First-principles data

* Lu₂MoO₇V [No. 74]: r2SCAN+U (remark: the magnetic order is undecided) largest atomic moment 1.11 μB, magnetisation 0.27 T, size of the spin polarisation at Fermi level 100 %, lead of parallel spins over the best other order 2 meV per magnetic atom
* Ba₃Fe₂IrO₉ [No. 160]: r²SCAN largest atomic moment 3.65 μB, magnetisation 0.17 T, size of the spin polarisation at Fermi level 100 %, lead of parallel spins over the best other order -37 meV per magnetic atom
* Fe3GaAs [P-6m2]: r²SCAN largest atomic moment 2.79 μB, magnetisation 1.24 T, size of the spin polarisation at Fermi level 36 %, lead of parallel spins over the best other order 54.2 meV per magnetic atom
* CrF₅Sc [No. 15]: r2SCAN+U largest atomic moment 3.07 μB, magnetisation 0.00 T, lead of parallel spins over the best other order -19 meV per magnetic atom
* As₃Mn₃NaZn [No. 166]: r²SCAN (remark: the magnetic order is undecided) largest atomic moment 4.35 μB, magnetisation 0.00 T, size of the spin polarisation at Fermi level 4 %, lead of parallel spins over the best other order -265 meV per magnetic atom
* GdH₂Rh [No. 123]: r²SCAN largest atomic moment 7.00 μB, magnetisation 1.80 T, size of the spin polarisation at Fermi level 21 %, lead of parallel spins over the best other order 11 meV per magnetic atom
* Bi₂MnNiO₆ [No. 14]: r2SCAN+U largest atomic moment 2.73 μB, magnetisation 0.50 T, lead of parallel spins over the best other order 18 meV per magnetic atom [experiment: Bi2MnNiO6 (monoclinic rock-salt ordered double perovskite, C2): saturation moment per atom = 0.41 μB (ceramic, 5 K, SQUID magnetometry)]
* TaNbCo4In2 [P4/mmm]: r²SCAN largest atomic moment 1.36 μB, magnetisation 0.00 T, size of the spin polarisation at Fermi level 0.0 %, lead of parallel spins over the best other order -14 meV per magnetic atom
* RhV [No. 221]: r²SCAN largest atomic moment 1.52 μB, magnetisation 0.82 T, size of the spin polarisation at Fermi level 77 %, lead of parallel spins over the best other order 13 meV per magnetic atom
* Mn₂O₅V [No. 15]: r2SCAN+U largest atomic moment 4.11 μB, magnetisation 0.00 T, lead of parallel spins over the best other order -12 meV per magnetic atom
* ZrMnIr2 [Fm-3m]: PBEsol largest atomic moment 3.79 μB, magnetisation 0.91 T, size of the spin polarisation at Fermi level 24 %, lead of parallel spins over the best other order 23 meV per magnetic atom
* PtSnTa [No. 216]: PBE largest atomic moment 0.33 μB, magnetisation 0.10 T, size of the spin polarisation at Fermi level 51 %, lead of parallel spins over the best other order 6 meV per magnetic atom
* Cu₄GeO₈ [No. 216]: r²SCAN largest atomic moment 0.94 μB, magnetisation 0.00 T, lead of parallel spins over the best other order -17.5 meV per magnetic atom
* Br₅NbOV [No. 1]: r2SCAN+rVV10 largest atomic moment 1.63 μB, magnetisation 0.16 T, lead of parallel spins over the best other order 3 meV per magnetic atom
* MnNaO₂ [No. 14]: r2SCAN+U+rVV10 largest atomic moment 3.32 μB, magnetisation 0.00 T, lead of parallel spins over the best other order -25.6 meV per magnetic atom [experiment: MnNaO2 (C2/m): ordered moment = 2.92 μB (for Mn, neutron powder diffraction)]
* rhombohedral F₃Ni [No. 167]: PBE largest atomic moment 1.38 μB, magnetisation 0.26 T, lead of parallel spins over the best other order 10 meV per magnetic atom
* BaSrCo2O5 [Pmmm]: r2SCAN+U largest atomic moment 2.78 μB, magnetisation 0.00 T
* SrAg3(PO4)2 [C2/m]: r²SCAN largest atomic moment 0.41 μB, magnetisation 0.00 T, lead of parallel spins over the best other order -25 meV per magnetic atom
* CsFeO₅W [No. 144]: r2SCAN+rVV10 largest atomic moment 3.42 μB, magnetisation 0.00 T, lead of parallel spins over the best other order -355 meV per magnetic atom
* trirutile Fe₂O₆Te: r2SCAN+rVV10 largest atomic moment 3.89 μB, magnetisation 0.00 T, lead of parallel spins over the best other order -134 meV per magnetic atom [experiment: ordered moment = 4.35 μB (for Fe, 3 K, neutron powder diffraction)]
* CoRuP [Pnma]: r²SCAN largest atomic moment 1.78 μB, magnetisation 0.61 T, size of the spin polarisation at Fermi level 48 %, lead of parallel spins over the best other order 58 meV per magnetic atom
* Cl₃TlV [No. 194]: PBE largest atomic moment 2.24 μB, magnetisation 0.00 T, lead of parallel spins over the best other order -200 meV per magnetic atom
* O₃RbU [No. 221]: PBE largest atomic moment 0.90 μB, magnetisation 0.00 T, lead of parallel spins over the best other order -7 meV per magnetic atom [experiment: ordered moment = 0.2 μB (for U, low-temperature neutron powder diffraction)]
* AsCuMnO₆Sr [No. 5]: r²SCAN largest atomic moment 3.22 μB, magnetisation 0.00 T, lead of parallel spins over the best other order -3 meV per magnetic atom
* BaEuLi₂Sb₂ [No. 164]: r2SCAN+rVV10 (remark: the magnetic order is undecided) largest atomic moment 6.90 μB, magnetisation 0.48 T, size of the spin polarisation at Fermi level 100 %, lead of parallel spins over the best other order 3 meV per magnetic atom
* C₂Cd₂CuK₂O₈ [No. 64]: r²SCAN largest atomic moment 0.52 μB, magnetisation 0.00 T, lead of parallel spins over the best other order -84 meV per magnetic atom
* Co₂GeHf [No. 225]: r²SCAN largest atomic moment 1.19 μB, magnetisation 0.43 T, size of the spin polarisation at Fermi level 100 %, lead of parallel spins over the best other order 142 meV per magnetic atom
* Br₇Mn₂W [No. 12]: r2SCAN+U+rVV10 largest atomic moment 4.55 μB, magnetisation 0.51 T
* OV [No. 194]: r2SCAN+U largest atomic moment 2.19 μB, magnetisation 0.00 T, lead of parallel spins over the best other order -367 meV per magnetic atom
* Fe₃S₄Sb₂ [No. 14]: PBE largest atomic moment 0.91 μB, magnetisation 0.00 T, size of the spin polarisation at Fermi level 0.0 %, lead of parallel spins over the best other order -8 meV per magnetic atom
* Fe₂NaO₄Rb [No. 4]: PBE largest atomic moment 3.19 μB, magnetisation 0.00 T, lead of parallel spins over the best other order -684.6 meV per magnetic atom
* BaO₂V [No. 123]: r2SCAN+U largest atomic moment 1.78 μB, magnetisation 0.00 T, lead of parallel spins over the best other order -233 meV per magnetic atom